First-principles data

| Formula | Symmetry | Case | Method | Result | expt. |
|---|---|---|---|---|---|
| ZnSeO$_4$ (zinc selenate) | I4$_1$/a, no. 88 | - | HSE06+D3(BJ) | E$_{onset}$ (α = 10 μm⁻¹) 5.485 eV; reflectance (589 nm) 9.319 %; refractive index n (λ = 589 nm) 1.879; k (589 nm) 0.000; refractive index n (λ = 193 nm) 2.194; k (193 nm) 0.366 | - |
| K$_2$PbSnGeSe$_4$ | Cm, no. 8 | - | DFT-LDA | calculated VBM–CBM gap 0.75 eV | - |
| B1 magnesium sulphide | - | - | HSE06 hybrid DFT | calculated VBM–CBM gap 3.82 eV | - |
| scheelite gadolinium niobate | - | (001) biaxial strain, ε = +2.4% | HSE06 hybrid DFT | net magnetic moment μ 1.17 Bohr magnetons per atom | - |
| CrGeO$_4$ | P$\bar{4}$2$_1$m, no. 113 | - | r2SCAN meta-GGA | atomic volume 9.4 A^3/atom | - |
| Sc4Co2NiZn | R-3m | +1.5% uniaxial strain along [1-100] | r2SCAN meta-GGA | density of electronic states g(E) within roughly 0.2 eV on either side of the Fermi level 0.665 states/eV per atom; strain energy 1.357 meV per atom; longitudinal stress in uniaxial tension (+) or compression (−) 1.861 GPa | - |
| BaPbScTiO$_6$ | F$\bar{4}$3m, no. 216 | - | DFT (PBEsol) | density of electronic states g(E) within roughly 0.2 eV on either side of the Fermi level 0.586 states/eV per atom; spin polarization near the Fermi level -43.53 %; highest spin moment of any atom 0.150 μB | - |
| FeCoMnNi | P2/m, no. 10 | in the FeCoPtNi lattice | r2SCAN meta-GGA | calculated VBM–CBM gap 0.00 eV | - |
| Hg3Cd2S5 | R-3m | - | MVS | calculated minimum direct energy gap 0.465 eV | - |
| S (sulphur) | C2/c, no. 15 | - | DFT-LDA | calculated minimum direct energy gap 2.119 eV | - |
| Fe$_5$Ge | P4/mmm, no. 123 | - | r2SCAN meta-GGA | formation energy per atom 0.01 eV per atom | - |
| Mo$_3$S$_2$Se$_2$Te$_2$ | P3m1, no. 156 | - | rev-vdW-DF2 | formation energy per atom -0.60 eV per atom | - |
| In$_3$Ga$_2$AlP$_6$ | Pm, no. 6 | 3 GPa | DFT (PBEsol) | electron effective mass m* 0.21 m_0 | - |
| MgZn$_3$SeTe$_3$ | P3m1, no. 156 | in the MgCd$_3$SeTe$_3$ lattice | r2SCAN meta-GGA | m$_h$* (harmonic average over directions) 0.278 m_0 | - |
| GaS (gallium(II) sulfide) | R$\bar{3}$m, no. 166 | (10$\bar{1}$0) plane strained biaxially by +2%, remaining dimensions unchanged | HSE06+D3 | calculated minimum direct energy gap 2.537 eV; m$_h$* (harmonic average over directions) 0.613 m_0; strain energy 3.743 meV per atom; ⟨σ$_∥$⟩ (tension positive) 1.789 GPa | GaS (3-layer polytype, R-3m): band gap 2.55 eV (film, room-temperature photoluminescence) |
| BaIrF$_6$ (barium hexafluoroiridate(IV)) | R$\bar{3}$m, no. 166 | - | DFT (PBEsol) | density of electronic states g(E) within roughly 0.2 eV on either side of the Fermi level 0.930 states/eV per atom; spin polarization near the Fermi level -97.77 %; highest spin moment of any atom 0.693 μB | - |
| Ga$_2$Al$_5$Bi$_7$ | R3m, no. 160 | - | PET-OMat-S (machine-learned potential) | second-order elastic constant C$_{44}$ 18.42 GPa; Poisson's ratio ν$_H$ in the Hill approximation 0.264; polycrystalline longitudinal elastic wave velocity v$_l$ 3.272 km/s; isotropic aggregate V$_S$ 1.854 km/s; elastic-constant Debye temperature T$_D$ 190.1 K | - |
| SrRuTeO6 | P312 | -1.5% biaxial strain in the (0001) plane | DFT-LDA | highest spin moment of any atom 1.397 μB | - |
| tetragonal Nb2AuCuAg4Te8 | I-4m2 | - | revPBE0 | calculated VBM–CBM gap 2.39 eV | - |
| Al$_3$VO$_7$ | R3m, no. 160 | in the Ga$_3$VO$_7$ lattice | SCAN | calculated minimum direct energy gap 3.593 eV | - |
| HfZr2N3 | P21/m | - | DFT (PBEsol) | density of electronic states g(E) within roughly 0.4 eV on either side of the Fermi level 0.307 states/eV per atom; G$_{Hill}$ 163.1 GPa; Hill-averaged Young's modulus 408.0 GPa; Poisson's ratio ν$_H$ in the Hill approximation 0.251; polycrystalline longitudinal elastic wave velocity v$_l$ 7.164 km/s; isotropic aggregate V$_S$ 4.130 km/s | - |
| orthorhombic CrSiO3 | Pmma | spins parallel | optB86b-vdW+U | highest spin moment of any atom 3.720 μB | - |
| GaCl3 | P21/c | at 8 GPa | evGW0@PBEsol | calculated VBM–CBM gap 5.46 eV | - |
| TiNbMo$_2$S$_8$ | P$\bar{6}$m2, no. 187 | in the ZrNbMo$_2$S$_8$ lattice | HSE06+D3(BJ) | density of electronic states g(E) within roughly 0.4 eV on either side of the Fermi level 0.233 states/eV per atom | - |